First-principles data

Calculations on MoAu5 (Cmmm) with PBEsol+DMFT (remark: not the ground state) yield a largest lasting moment of a d shell in the paramagnet of 2.468 μB and a largest instantaneous moment of a d shell of 2.951 μB.
Calculations on Cs2Cd2SPo2 (C2/m) (+3% uniaxial strain along [001]) with DFT (r2SCAN) yield an energy relative to the unstrained cell of 1.871 meV/atom and a uniaxial stress, positive in tension of 0.483 GPa.
Calculations on the Au-Ag-Ni-In compound Au₂AgNiIn₂ (C2) with DFT (r2SCAN) yield a volume of 18.3 Å³ per atom.
With DFT (PBEsol), we obtain for Rb₂TeO₂F₄ (I4/m) (uniaxially strained by -0.8% along [001]) (remark: without LO-TO splitting) a top optical phonon of 806 cm⁻¹.
Calculations on Rb₅CuO₂Te (P4/mmm) with hybrid DFT (HSE06) (remark: without LO-TO splitting) yield a top optical phonon of 617 cm⁻¹.
With DFT (r2SCAN), we obtain for tin silicide (Sn₃Si₇) (I4̄m2) (uniaxially strained by +1.5% along [110]) a lattice constant a of 4.081 Å, a lattice constant c of 29.03 Å, a density of 3.796 g/cm³, a mean distance to the nearest neighbour of 2.476 Å, a shortest distance from Sn to its first shell of neighbours of 2.566 Å and a longest distance from Sn to its first shell of neighbours of 2.742 Å.
Calculations on strontium zinc oxide (Cmcm) with DFT (r2SCAN) yield a mean electron mass of 0.33 electron masses.
With DFT (r2SCAN), we obtain for 6H-silicon carbide (ε_biax = +1% in the (112̄0) plane) a theoretical smallest direct gap of 3.485 eV. Measurements on unstrained SiC (cubic, F-43m) find a smallest direct gap of 6.0 eV (300 K).
With r2SCAN+D4, we obtain for SbOCl (P4/nmm) a volume of 17.7 Å³ per atom. In the lab, SbOCl (P21/c) shows a volume of 22.66 Å³/atom (diffraction).
Calculations on stannite-type CZTSe with DFT (PBEsol) yield a lowest optical phonon at the zone centre (negative if imaginary) of 56.10 cm⁻¹.
Calculations on Ag5Se (P-62m) with MACE-MPA-0 (machine-learned potential) yield an energy of formation of 0.03 eV per atom.
With optB88-vdW, we obtain for ZrTiGe₂O₈ (Immm) (5 GPa) (remark: without LO-TO splitting) a top optical phonon of 816 cm⁻¹.
Calculations on Mn₈CN (Fm3̄m) with SevenNet-l3i5 (machine-learned potential) yield a shear modulus (Hill average) of 71.27 GPa, a Young's modulus (Hill average) of 180.7 GPa, an elastic constant C11 of 311.3 GPa, an elastic constant C12 of 38.45 GPa, an elastic constant C44 of 44.70 GPa and a Poisson's ratio (Hill average) of 0.267.
With DFT (r2SCAN), we obtain for Sr2Ga2Al2TeS7 (Cm) (+2.4% uniaxial strain along [100]) (remark: doubtful: two programs disagree under PBEsol) a longest distance from S to its first shell of neighbours of 2.306 Å.
With DFT (PBEsol), we obtain for calcium platinum phosphide (CaPt₃P) (I4mm) (remark: without LO-TO splitting) a top optical phonon of 453 cm⁻¹.
Calculations on Mg2YPt2 (I4/mmm) with DFT (LDA) yield a lowest optical phonon at the zone centre (negative if imaginary) of 84.72 cm⁻¹.
With DFT (PBEsol), we obtain for Nb₄AsP₃ (C2) (ε_biax = +0.75% in the (001) plane) a lowest optical phonon at the zone centre (negative if imaginary) of 145.0 cm⁻¹.
With DFT (PBEsol), we obtain for niobium vanadium sulfide (NbV₂S₃) (R32) a theoretical band gap of 0.00 eV.
With DFT (r2SCAN), we obtain for Ba₂CaMgZn₂Se₆ (C2/m) a static permittivity of 13.0.
Calculations on magnesium mercury selenide (MgHgSe₂) (R3̄m) with r2SCAN+D3(BJ) yield an energy of formation of -0.77 eV per atom.
With SevenNet-0 (machine-learned potential), we obtain for Ag2ZnPbSe4 (I-4) an energy of formation of -0.28 eV per atom.
With TM, we obtain for tantalum zirconium carbide (Ta₃ZrC₄) (P6̄m2) an energy of formation of -0.66 eV per atom.
Calculations on hafnium zirconium oxide (Hf₂Zr₂O) (P3̄m1) with HSE12s (remark: doubtful: the cell is unstable against strain in DFT) yield a bulk modulus of 133 GPa.
Calculations on titanium niobium oxide (TiNbO₄) (I4̄m2) with DFT (r2SCAN) yield a density of states within about 0.2 eV of the Fermi level of 0.414 states/eV per atom, a spin polarisation near the Fermi level of 75.54 % and a largest spin moment on one atom of 0.436 μB.